Computed values

r²SCAN gives EuCuIn4 (space group Cmcm) an atomic volume of 23 Å³/atom. When it is measured, the volume is 23.38 Å³/atom (diffraction). r2SCAN+rVV10 gives As1 Cs5 P4 S12 (space group P4_2/m, no. 84) an atomic volume of 30 Å³/atom. When it is measured, the volume is 30.63 Å³/atom (293 K, diffraction). r2SCAN+rVV10 gives Y5Bi2Sb2 (space group Cmce) an atomic volume of 29 Å³/atom. r2SCAN+rVV10 predicts that Br1 H1 I1 Pu1 (space group R3m, no. 160) has an atomic volume of 26 Å³/atom. r2SCAN+rVV10 gives cesium rubidium sodium bromide (Cs3Rb2NaBr6) (space group C2/m, no. 12) an atomic volume of 41 Å³/atom. r²SCAN gives intermetallic VW2Al (space group P4_2/mmc, no. 131) an atomic volume of 15 Å³/atom. r²SCAN predicts that rhodium gallium germanide (Rh4Ga3Ge) (space group P4/mmm, no. 123) has an atomic volume of 14 Å³/atom. r2SCAN+U gives K1 La1 Mn1 O6 W1 (space group P2_1, no. 4) an atomic volume of 13 Å³/atom. r2SCAN+rVV10 gives Th6PSe3S2 (space group C2/m) an atomic volume of 25 Å³/atom. r²SCAN gives intermetallic CaAuZn2Sn (space group I4mm, no. 107) an atomic volume of 21 Å³/atom. r²SCAN gives strontium silver selenide (SrAg2Se2) (space group I4/mmm, no. 139) an atomic volume of 24 Å³/atom. r2SCAN+rVV10 gives Fr2Gd6N2Te7 (space group C2/m) an atomic volume of 34 Å³/atom.